Task: estimate the revPBE result for PdPt5Ge3 in Amm2.
Answer: N(E) within ~0.2 eV of E_F 0.214 states/eV per atom

Task: estimate the GW (G₀W₀@PBE) result for h-BN in P63/mmc.
Answer: computed min. direct gap 4.962 eV
In experiments on BN (hexagonal (layered), P63/mmc), the smallest direct gap is 6.42 eV (film, 300 K, photocurrent excitation spectroscopy).

Q: What does r²SCAN+D3(BJ) give for Mo3HfS8 in P-6m2?
A: The N(E) within ~0.4 eV of E_F is 0.103 states/eV per atom.

Task: estimate the GW (G₀W₀@PBE) result for AuBr in P42/ncm (-4.5% uniaxial strain along [100]).
Answer: computed min. direct gap 2.454 eV

Task: estimate the LDA result for zinc-blende BeS in F-43m (+1.5% uniaxial strain along [001]).
Answer: strain energy E_s 1.173 meV/atom and tension-positive uniaxial stress 1.963 GPa

Task: estimate the PET-MAD-S 1.6 (machine-learned potential) result for ordered Ta0.25Nb0.75N in P-6m2.
Answer: frequency of the lowest Γ-point optical mode (negative values denote imaginary frequencies) 104.4 1/cm

Task: estimate the PBE result for an ultrathin sheet of CoNbS4 (uniaxial strain of +1% parallel to the shortest primitive vector).
Answer: CBM depth below vacuum 5.23 eV

Task: estimate the SevenNet-l3i5 (machine-learned potential) result for CuAuGa2Se4 in I-4.
Answer: formation enthalpy -0.39 eV/atom

Q: What does PET-MAD-S 1.6 (machine-learned potential) give for CsKTeCl6 in F-43m (remark: without LO-TO splitting)?
A: The highest-frequency Γ mode without LO–TO splitting is 287 1/cm.

Task: estimate the PBEsol result for HgZnTe2 in P3m1 (on the lattice of CdZnTe2) (remark: without LO-TO splitting).
Answer: highest-frequency Γ mode without LO–TO splitting 174 1/cm

Task: estimate the PBEsol result for Zr3MoN4 in Cmmm (+1.5% uniaxial deformation along [010]).
Answer: longest N bond length in the first coordination shell 2.299 angstrom and average Poisson strain -0.225 %

Q: What does MACE-MPA-0 (machine-learned potential) give for Mn2SnMoO7 in Cm (ε_biax = +2% in the (001) plane, all other strains zero) (remark: doubtful: it relaxed to a cell whose proportions differ from the given one's by over 8%)?
A: The strain energy E_s is 7.619 meV/atom and the average in-plane normal stress (+ tensile, − compressive) is 3.895 GPa.

Q: What does r2SCAN give for KSbS2 in R-3m?
A: The electron band mass is 0.26 m_0.

Task: estimate the PBE result for LiCaPb2 in F-43m (same cell size and shape as LiCaIn2).
Answer: N(E) within ~0.2 eV of E_F 0.386 states/eV per atom and average v_F 6.074 10⁵ m/s

Q: What does PBE give for ordered Ba0.5Sr0.5CuO2 in Amm2?
A: The N(E) within ~0.2 eV of E_F is 0.182 states/eV per atom.

Q: What does PBE give for GeTiO3 in Pm-3m (remark: doubtful)?
A: The electron band mass is 0.28 m_0.

Task: estimate the PBE+D3(BJ) result for NaBiO2 in P4mm.
Answer: frequency of the lowest Γ-point optical mode (negative values denote imaginary frequencies) 164.2 1/cm

Q: What does BLYP give for Ni2NH in P-4m2 (at 16 GPa) (remark: doubtful)?
A: The N(E) within ~0.2 eV of E_F is 0.228 states/eV per atom.

Task: estimate the MACE-MPA-0 (machine-learned potential) result for KScZr2O6 in Amm2 (remark: without LO-TO splitting).
Answer: highest-frequency Γ mode without LO–TO splitting 772 1/cm

Q: What does PBEsol give for Sc2InBN4 in P4/mmm (remark: without LO-TO splitting)?
A: The highest-frequency Γ mode without LO–TO splitting is 1081 1/cm.

Task: estimate the vdW-DF result for MnSe in R-3m ((0001) in-plane biaxial strain of -2%) (remark: doubtful: it includes the strain energy of another functional's geometry).
Answer: strain energy E_s 19.76 meV/atom

Q: What does PBEsol give for YSc6N7 in C2/m ((010) in-plane biaxial strain of -2%)?
A: The longest Y bond length in the first coordination shell is 2.320 angstrom and the out-of-plane strain ε_⊥ for the (010) orientation is 1.032 %.

Q: What does MACE-MPA-0 (machine-learned potential) give for LuNbO4 in P-4m2?
A: The formation enthalpy is -3.12 eV/atom.

Task: estimate the PBE result for gray As in R-3m.
Answer: mass per unit volume 5.510 g/cm^3, nearest-neighbor distance averaged over all atoms 2.555 angstrom, cell length a 3.818 angstrom, lattice parameter c 10.73 angstrom and average nearest-neighbor distance at the 6-coordinate As site 2.865 angstrom
In experiments on it, the density is 5.73 g/cm³ (grey, 293 K) and a = 3.76, c = 10.548 Å (α (metallic, rhombohedral), 299 K).